With r2SCAN+D3(BJ), we obtain for PtNO2F6 (Cmmm) (+0.8% uniaxial strain along [010]) a net spin moment of 0.10 μB/atom. With r2SCAN meta-GGA, we obtain for MnRuSi2 (P2_1) a net spin moment of 0.63 μB/atom. With rev-vdW-DF2, we obtain for CuS2C2O6F6 (P-1) (-1.5% uniaxial strain along [010]) a net spin moment of 0.06 μB/atom. Calculations on MnCo3Ga2 (P-3m1) (at 1.5 GPa) with DFT-LDA yield a net spin moment of 0.72 μB/atom. With r2SCAN meta-GGA, we obtain for MnMo5 (Cmmm) (remark: not the ground state) a net spin moment of 0.42 μB/atom. With DFT (PBEsol), we obtain for Na2FeRuO6 (R-3) a net spin moment of 0.22 μB/atom. With DFT-LDA, we obtain for YCoGe (P6_3/mmc) (on the lattice of UCoGe) a net spin moment of 0.00 μB/atom. Calculations on NbMoCo8Al2 (P3m1) with r2SCAN meta-GGA yield a net spin moment of 1.15 μB/atom. With DFT-LDA, we obtain for Ni3In (P6_3/mmc) a net spin moment of 0.09 μB/atom. With r2SCAN meta-GGA, we obtain for HfFeGe (P6_3/mmc) a net spin moment of 0.76 μB/atom. Calculations on CsOsF6 (R-3m) with DFT (PBEsol) yield a net spin moment of 0.38 μB/atom. With DFT (PBEsol), we obtain for FePd6Au (P4/mmm) a net spin moment of 0.59 μB/atom. Calculations on Heusler MnCo2Ge (+2% biaxial strain in the (111) plane, other dimensions held) with HSE06 hybrid DFT yield a net spin moment of 1.50 μB/atom. Experiment gives unstrained MnCo2Ge (Heusler, Fm-3m) a saturation moment per atom of 1.23 μB. With DFT (PBEsol), we obtain for ScNb4Fe5 (P4/mmm) a net spin moment of 0.29 μB/atom. Calculations on Ba3SrCo2O9 (P-3m1) with DFT (PBEsol) yield a net spin moment of 0.27 μB/atom. Calculations on UCuP2 (I4/mmm) (+4.5% biaxial strain in the (001) plane) with v2-sregTM yield a net spin moment of 0.40 μB/atom. Experimentally, UCuP2 (I4/mmm) has a net moment of 0.245 μB/atom (by magnetic measurements, on a single crystal). With TM, we obtain for Ba3Mn2FeO9 (P3m1) a net spin moment of 0.27 μB/atom. With DFT (PBEsol), we obtain for Pb3ZrTiRuO9 (Amm2) (-1.2% biaxial strain in the (100) plane) a net spin moment of 0.13 μB/atom. Calculations on Ce2CuRuSi2 (P-4m2) with DFT (PBEsol) yield a net spin moment of 0.20 μB/atom. Calculations on Fe6Co2MnNi (P4mm) (P4mm order with 14% unlike pairs) with r2SCAN meta-GGA yield a net spin moment of 2.48 μB/atom. Calculations on RbCr5S8 (C2/m) (+0.5% biaxial strain in the (001) plane) with r2SCAN meta-GGA yield a net spin moment of 1.07 μB/atom. Calculations on CoPt4Ni2Cu (P4mm) with r2SCAN meta-GGA yield a net spin moment of 0.67 μB/atom. With rev-vdW-DF2, we obtain for GeTiSe3 (R-3) (at 1.5 GPa) a net spin moment of 0.00 μB/atom. Calculations on Sc2CoPb (P4/mmm) with r2SCAN meta-GGA (remark: doubtful: it relaxed to a cell whose proportions differ from the given one's by over 8%) yield a net spin moment of 0.30 μB/atom.